In experiments on unstrained KFeSe2 (C2/c), the ordered moment is 3 μB (powder, for Fe, neutron diffraction). r²SCAN gives potassium iron selenide (KFeSe2) in C2/c, monoclinic (-1% biaxial strain in the (001) plane) a largest single-site spin moment (m_max) of 3.329 μB, an E_strained − E_unstrained of 0.635 meV atom⁻¹ and an average in-plane normal stress (+ tensile, − compressive) of -0.373 GPa. LDA predicts that SrPd intermetallic in Cmcm, orthorhombic has a calculated energy band gap of 0.00 eV. CHGNet 0.3.0 (machine-learned potential) predicts that half-Heusler ScPtSb in F-43m (remark: without LO-TO splitting) has a highest optical phonon frequency at Γ of 101 1/cm. Measurements on Ag3SI (R3) find a volume of 23.06 Å³/atom (diffraction). PET-MAD-S 1.6 (machine-learned potential) predicts that γ-Ag3SI has an atomic volume of 24.0 A^3/atom. SevenNet-0 (machine-learned potential) gives B2 AuZn in Pm-3m, cubic (remark: without LO-TO splitting) a highest optical phonon frequency at Γ of 104 1/cm. PBE+D3(BJ) predicts that MoReSTe3 in P3m1 (at 2 GPa) has an atomic volume of 20.8 A^3/atom. PBE+D3(BJ) gives BiSbS2 in P3m1, trigonal an atomic volume of 25.7 A^3/atom. PBEsol gives cubic perovskite KSnI3 in Pm-3m (at 8 GPa) an atomic volume of 35.8 A^3/atom. PBE predicts that CdZnSeS in Pmm2 (-3% biaxial strain in the (001) plane) has a length of lattice vector a of 3.953 Å, a b-axis lattice constant of 4.000 Å, a cell length c of 6.100 Å, a D_calc of 4.973 g/cm3, an average nearest-neighbor distance of 2.442 Å and a shortest Zn–neighbor distance in the first coordination shell of 2.375 Å. When Ni0.75Pt0.25 (alloy) is measured, the saturation moment per atom is 0.44 μB. PBEsol gives PtNi3 intermetallic in P2/m, monoclinic a net spin moment of 0.52 Bohr magnetons per atom. rigid-ion Morse (force field) predicts that SnSiO4 in Cmmm (+0.5% uniaxial strain along [001]) has an E_strained − E_unstrained of 0.240 meV atom⁻¹ and an applied uniaxial stress (σ > 0 for tension) of 1.511 GPa. Experimentally, unstrained MnPd2Sb (Fm-3m) has a saturation moment per atom of 1.1 μB (powder). r²SCAN+rVV10 gives full-Heusler MnPd2Sb (+1.6% uniaxial strain along [001], other dimensions held) a net spin moment of 1.12 Bohr magnetons per atom. revPBE predicts that yttrium scandium indium nitride (YSc2In2N5) in R3m, rhombohedral (remark: doubtful: it includes the strain energy of another functional's geometry) has an E_f of -1.00 eV per atom. Experimentally, unstrained BaGeF6 (R-3m) has a volume of 13.63 Å³/atom (diffraction). PBE gives BaGeF6 in R-3m, rhombohedral (+0.8% biaxial strain in the (0001) plane) an atomic volume of 14.8 A^3/atom. As measured, ZnTe (F-43m) has a band gap of 2.3 eV (bulk). GW (G₀W₀@PBE) predicts that zinc telluride (ZnTe) in F-43m, cubic has a calculated energy band gap of 1.95 eV. LAK gives cadmium zinc selenide (CdZn4Se5) in R3m, rhombohedral (remark: doubtful: it includes the strain energy of another functional's geometry) an E_f of -0.86 eV per atom. PBE gives L11 PtCu in R-3m, rhombohedral a DOS within ~0.2 eV of EF of 0.439 states/eV per atom and a mean Fermi velocity ⟨vF⟩ of 7.314 10⁵ m/s. PBEsol predicts that Ga2Al2P3As in Amm2, orthorhombic (+5.4% shear strain between [001] and [010]) (remark: doubtful: the result may have an error that comes from the set-up or the analysis) has an electron effective mass of 0.31 m0. PBEsol predicts that Co2CuAl2 intermetallic in R3m, rhombohedral (on the lattice of Ag2CuAl2) has a net spin moment of 0.66 Bohr magnetons per atom. PBEsol gives hafnium tin sulfide (HfSnS4) in Imma, orthorhombic an E_f of -0.96 eV per atom. LDA predicts that barium vanadium selenide (BaVSe3) in P6_3/mmc, hexagonal (spins alternating (0001) planes) has a DOS within ~0.2 eV of EF of 0.863 states/eV per atom, a largest single-site spin moment (m_max) of 0.608 μB and an energy relative to the solution obtained from ferromagnetic initial spins of 9.03 meV per V atom. r²SCAN gives cesium cadmium iron fluoride (CsCdFeF6) in Imma, orthorhombic a largest single-site spin moment (m_max) of 4.270 μB. When Bi2WO6 (Pca21) is measured, the density is 9.5 g/cm³. PBEsol predicts that bismuth tungsten oxide (Bi2WO6) in Cmce, orthorhombic has a length of lattice vector a of 5.369 Å, a b-axis lattice constant of 16.66 Å, a cell length c of 5.396 Å, a D_calc of 9.605 g/cm3, an average nearest-neighbor distance of 2.053 Å and a shortest O–neighbor distance in the first coordination shell of 1.891 Å. PBEsol predicts that magnesium rhodium germanide (MgRhGe3) in I4mm, tetragonal (on the lattice of LaRhGe3) has a ρ0 × λ (∥ c) of 13.12 10⁻¹⁶ Ω m².